Simulation summary

According to DFT (PBEsol), WC-type MoN (P-6m2) (remark: doubtful) has an enthalpy of formation of -0.51 eV per atom. As measured, MoN (phase not stated) has a formation enthalpy of -70 kJ/mol.
At the DFT (PBEsol) level, Al3PAsSb (Imm2) shows a frequency of the lowest Γ-point optical mode (negative values denote imaginary frequencies) of 68.60 cm⁻¹.
According to DFT (LDA), sphalerite-type CdSe ((111)-plane biaxial strain: +2.4%) has an effective mass of electrons of 0.05 mₑ. As measured, CdSe (F-43m) has an electron mass of 0.119 m_e (film, doped, 10.5 nm, 4.2 K, cyclotron resonance).
At the HSE06@PBE level, GaAl2P3 (I-4m2) shows a calculated band gap of 2.27 eV.
According to DFT (PBEsol), ordered Sc0.5Al0.5N (P4/mmm) (+3.6% [110] uniaxial strain, lateral dimensions fixed) has a hole effective mass (harmonic mean over directions) of 0.290 mₑ, an elastic strain energy of 14.48 meV atom⁻¹ and a tension-positive uniaxial stress of 12.35 GPa.
According to PBEsol+U, ordered Mg0.5Zn0.5O (P-6m2) ((0001)-plane biaxial strain: -1%) has a hole effective mass (harmonic mean over directions) of 1.089 mₑ, an elastic strain energy of 2.011 meV atom⁻¹ and an average of the two in-plane principal stresses (tension taken as positive) of -2.784 GPa.
At the GW (G0W0@PBE) level, strontiofluorite (SrF2) shows a calculated band gap of 10.18 eV.
At the rigid-ion Morse (force field) level, tetragonal GeO2 ((001)-plane biaxial strain: -2.4%) shows a frequency of the lowest Γ-point optical mode (negative values denote imaginary frequencies) of 215.8 cm⁻¹.
According to DFT (PBE), L12 ZrIr3 (Pm-3m) has a bulk modulus of 271 GPa.
At the DFT (PBEsol) level, InBN2 (P-4m2) (-1% biaxial strain in the (001) plane) shows a strain perpendicular to the (001) plane of 0.716 %.
At the PET-OMAD-S (machine-learned potential) level, WGeSi (I4mm) shows a frequency of the lowest Γ-point optical mode (negative values denote imaginary frequencies) of 183.7 cm⁻¹.
According to DFT (PBEsol), calcite (CaCO3) (at 20 gigapascals) (remark: without LO-TO splitting) has a top zone-centre optical mode of 1531 cm⁻¹. Experimentally, CaCO3 (calcite, R-3c) has a highest zone-centre phonon of 1440 cm⁻¹ (powder, film, micro-Raman).
According to PBEsol+SOC, PtCu (P-6m2) has an avg. Fermi velocity vF of 6.421 10⁵ m/s.
According to SCC-DFTB (tight binding), cubic diamond (C) (at 3 gigapascals) has a calculated minimum direct energy gap of 6.974 eV. In the lab, C (diamond, Fd-3m) at ambient pressure shows a smallest direct gap of 7.0 eV (approximate, optical spectrum threshold).
According to DFT (PBEsol), α-Li2O ((001)-plane biaxial strain: -1%) (remark: doubtful) has a direction-averaged lattice contribution to the thermal conductivity at 300 K of 22.29 W m-1 K-1, a phonon thermal conductivity perpendicular to the c-axis at 300 K of 22.08 W m-1 K-1 and a direction-averaged lattice contribution to the thermal conductivity at 300 K with every element isotopically pure of 23.07 W m-1 K-1.
According to PET-OMAD-S (machine-learned potential), ordered Hf0.25Ti0.75N (Pm-3m) has a GH of 154.4 GPa, an aggregate Young's modulus Y (VRH) of 383.4 GPa, a highest phonon frequency at q = 0 for the cell used in the calculation of 626.4 cm⁻¹, a mixing energy relative to TiN and HfN in the Fm-3m structure of 27.66 meV atom⁻¹, a Poisson's ratio νH in the Hill approximation of 0.241 and a longitudinal wave speed cL in a polycrystal of 7.559 km/s.
At the PET-OMAD-S (machine-learned potential) level, In2AlP3 (Imm2) shows a GH of 32.87 GPa, an aggregate Young's modulus Y (VRH) of 85.33 GPa, a Poisson's ratio νH in the Hill approximation of 0.298, an empirically estimated Vickers hardness of 4.964 GPa, a longitudinal wave speed cL in a polycrystal of 5.276 km/s and a shear sound speed (polycrystalline) of 2.831 km/s.
At the PET-OMat-S (machine-learned potential) level, ordered Ga0.5Al0.5Sb (P-4m2) shows a volume of 30.1 Å³ per atom.
At the PW91 level, rocksalt HfN shows a DOS within ~0.2 eV of EF of 0.304 states/eV per atom, an avg. Fermi velocity vF of 10.89 10⁵ m/s, a direction-averaged ωp of 9.290 eV and a (ρλ)_avg over directions of 6.501 10⁻¹⁶ Ω m². As measured, HfN (Fm-3m) has a plasma energy of 8.01 eV (film, 295 K, Drude-Lorentz fit to published optical spectra).
At the SevenNet-l3i5 (machine-learned potential) level, TaRuCo2 (P4/mmm) shows a volume of 13.2 Å³ per atom.
At the MEAM (force field) level, rock-salt TiC (Fm-3m) (+1.6% biaxial strain in the (110) plane) shows a frequency of the lowest Γ-point optical mode (negative values denote imaginary frequencies) of 677.4 cm⁻¹.
At the PBE+D3(BJ) level, AlBNP (R3m) shows a unit-cell parameter a of 3.152 Å, a cell length c of 15.85 Å, a crystal density of 3.025 g/cm^3, an average nearest-neighbor distance of 1.764 Å, a d_min(N–first shell) of 1.591 Å and a longest N bond length in the first coordination shell of 1.591 Å.
At the DFT (r2SCAN) level, hexagonal TaB2 shows a bulk resistivity × MFP, basal plane of 5.787 10⁻¹⁶ Ω m² and a ρλ along the c-axis of 5.657 10⁻¹⁶ Ω m².
At the DFT (PBEsol) level, GaSb ((110)-plane biaxial strain: -0.75%) shows a crystal density of 5.649 g/cm^3, an average nearest-neighbor distance of 2.631 Å, a d_min(Sb–first shell) of 2.631 Å and a longest Sb bond length in the first coordination shell of 2.638 Å. Experimentally, unstrained GaSb (cubic, F-43m) has a density of 5.613 g/cm³ (298 K).